First-principles data

Calculations on ThCr2Si2-type SrPd2Sb2 (I4/mmm) (+1.5% biaxial strain in the (001) plane) with GGA-PBE yield a volume of 25 Å³ per atom.
With LDA, we obtain for spinel Co2NiS4 a volume of 14 Å³ per atom.
Calculations on BiSb3Te6 (Pm) with PET-OMat-S+D3(BJ) (machine-learned potential) yield a volume of 32 Å³ per atom.
With rev-vdW-DF2, we obtain for Mo2SSe2Te (P3m1) (P3m1 order with 8% unlike pairs) a volume of 21 Å³ per atom.
With MACE-MPA-0 (machine-learned potential), we obtain for FeNi2O4 (Fd-3m) ((001)-plane biaxial strain: +0.5%) a volume of 11 Å³ per atom.
Calculations on InC (P63mc) with SevenNet-0 (machine-learned potential) yield a volume of 17 Å³ per atom.
Calculations on SeTe3TiW (P3m1) (P = 1 GPa) with rev-vdW-DF2 yield a volume of 24 Å³ per atom.
Experimentally, NSc (Fm-3m) at ambient pressure has a volume of 11.39 Å³/atom (diffraction). Calculations on cubic NSc (P = 15 GPa) with rSCAN yield a volume of 11 Å³ per atom.
Calculations on Cu2MgO4Ti (C2/m) ((100)-plane biaxial strain: +1%) with PET-MAD-S 1.6 (machine-learned potential) yield a volume of 12 Å³ per atom.
With GGA-PBEsol, we obtain for GaInAlN3 (Imm2) a volume of 10 Å³ per atom.
With GGA-PBEsol, we obtain for MgO6Zn5 (R3) ((10-10)-plane biaxial strain: +1.5%) a volume of 12 Å³ per atom.
In experiments on CuMgSn (F-43m), the volume is 20.09 Å³/atom (diffraction). With PET-OMAD-S (machine-learned potential), we obtain for CuMgSn (F-43m) a volume of 19 Å³ per atom.